Calculated properties

Within CAM-B3LYP, substitutional Al on the In site in wurtzite indium monoarsenide (No. 186) (with 5.56% aluminum) is found to have a computed widest gap near the Fermi level of 3.110 eV and a computed gap between filled and empty levels of 3.110 eV. In the lab, InAs (wurtzite, P63mc) shows a band gap of 0.48 eV (nanostructure, 10 K, polarized photocurrent spectroscopy).